First-principles data

[HSE03] ilmenite-type MgGeO3 (space group #148): theoretical direct band gap = 5.946 eV [experimental value: MgGeO3 (Pbca): optical gap 5.68 eV (polycrystal, 295 K, diffuse reflectance)]